Calculations on ordered Mg0.2Hg0.2Zn0.6Se (space group R3m, no. 160) with PBEsol+D3 yield a mean electron effective mass of 0.07 electron masses. Calculations on KScTeSe (space group P1) with rev-vdW-DF2 yield a volume of 28.8 Å³ per atom. With DFT-PBEsol, we obtain for Sr2GeO4 (strontium orthogermanate) (space group Ama2, no. 40) a lowest optical phonon at the zone centre (negative if imaginary) of 66.91 cm⁻¹, a mean electronic relative permittivity of 3.456 and a long-wavelength refractive index (mean over directions) of 1.859. Calculations on Rb2MnCl5Br (space group I4mm, no. 107) with r²SCAN+rVV10 yield a formation energy of -1.79 eV per atom. With HSEsol+SOC, we obtain for purple plague (AuAl2) ((111) biaxial strain, ε = -0.5%) a calculated band gap of 0.00 eV. When unstrained AuAl2 (Fm-3m) is measured, the band gap is 0 eV (a metal, no gap). With N12, we obtain for ordered GaP0.6Sb0.4 (space group R3m, no. 160) (uniaxially strained by +1.6% along [11-20]) (remark: without LO-TO splitting) a highest zone-center phonon frequency of 361 cm⁻¹. With SevenNet-0 (machine-learned potential), we obtain for TiZnNi6 (space group Cmmm, no. 65) a shear modulus (Hill average) of 66.68 GPa, a Young's modulus (Hill average) of 180.1 GPa, a Poisson's ratio (Hill average) of 0.350, a longitudinal speed of sound in a polycrystal of 5.874 km/s, a transverse speed of sound in a polycrystal of 2.821 km/s and an elastic Debye temperature of 418.0 K. Calculations on Sr2SnO2Se2 (space group C2/m, no. 12) with DFT-r2SCAN yield a static dielectric constant of 17.4. Calculations on CdBeSSe (space group P3m1) with r²SCAN+D3(BJ) yield a lowest optical phonon at the zone centre (negative if imaginary) of 26.78 cm⁻¹, a mean electronic relative permittivity of 5.582, a long-wavelength refractive index (mean over directions) of 2.363 and a birefringence (extraordinary less ordinary index) of 0.122. Calculations on YHfGe (space group P4/nmm, no. 129) with WC yield a calculated band gap of 0.00 eV. With r²SCAN-L, we obtain for A15 trichromium silicide a density of states within about 0.2 eV of the Fermi level of 0.694 states/eV per atom. With DFT-r2SCAN, we obtain for Ta2Mo2CN (space group Pm, no. 6) a calculated band gap of 0.00 eV. Calculations on BaGeSi (space group P-6m2, no. 187) with SCAN (remark: doubtful) yield a mean Fermi velocity of 5.011 10⁵ m/s. Calculations on Ti2AgAl3 (space group Cmmm, no. 65) ((010) biaxial strain, ε = +1.5%) with TPSS yield a density of states within about 0.2 eV of the Fermi level of 0.515 states/eV per atom. Calculations on Ti2ZnGe (space group P4/mmm, no. 123) with DFT-PBEsol yield a calculated band gap of 0.00 eV. With r²SCAN+D3(BJ), we obtain for Y2S3 (yttrium sesquisulfide) (space group C2/c, no. 15) a volume of 25.4 Å³ per atom. Measurements on Y2S3 (P21/m) find a volume of 23.57 Å³/atom (293 K, diffraction). Calculations on Ta2NbVS8 (space group Pmm2, no. 25) with r²SCAN+D3(BJ) (remark: without LO-TO splitting) yield a highest zone-center phonon frequency of 405 cm⁻¹. With DFT-PBEsol, we obtain for ordered Hg0.125Zn0.875S0.75Te0.25 (space group P3m1, no. 156) ((0001) biaxial strain, ε = +2%) a lowest optical phonon at the zone centre (negative if imaginary) of 21.80 cm⁻¹, a mean lattice thermal conductivity at 300 K of 3.551 W/(m K), a lattice thermal conductivity across the c axis at 300 K of 4.266 W/(m K) and a mean lattice thermal conductivity at 300 K with a single isotope of each element of 3.633 W/(m K). With GLLB-SC, we obtain for Au2S (space group Pn-3m) a calculated band gap of 3.38 eV. Calculations on Rb2CuF5 (space group P4/mmm) with PBEsol+D3(BJ) (remark: not the ground state) yield a density of states within about 0.2 eV of the Fermi level of 0.393 states/eV per atom, a spin polarisation near the Fermi level of 79.60 % and a largest spin moment on one atom of 0.570 μB. Calculations on BaNiSn2 (space group R-3m) with DFT-r2SCAN yield a resistivity at 300 K of 21.1 μΩ cm. Calculations on BaSc2Te4 (space group Cccm, no. 66) with DFT-r2SCAN yield a formation energy of -1.50 eV per atom. With DFT-PBEsol, we obtain for half-Heusler TiIrAs (space group F-43m) a hole mass (harmonic mean over directions) of 0.419 m_e, a shear modulus (Hill average) of 66.34 GPa, a Young's modulus (Hill average) of 177.9 GPa, an elastic constant C11 of 251.5 GPa and an elastic constant C12 of 154.2 GPa. Calculations on Zn4Al3GaAs4O4 (space group P1) with MACE-MPA-0 (machine-learned potential) yield a volume of 16.9 Å³ per atom.